Computed values

formula, space group, method, volume per atom [Å3/atom], lab value
CsLaCl4, Cmc21, r2SCAN0, 38.4, -
strontium nitride bromide, R-3m, HSE06 hybrid DFT, 24.5, volume = 24.37 Å³/atom (diffraction)
ScHCl2, Immm, r2SCAN+rVV10, 20.8, -
Mg3IBr5, P31m, r2SCAN+rVV10, 28.1, -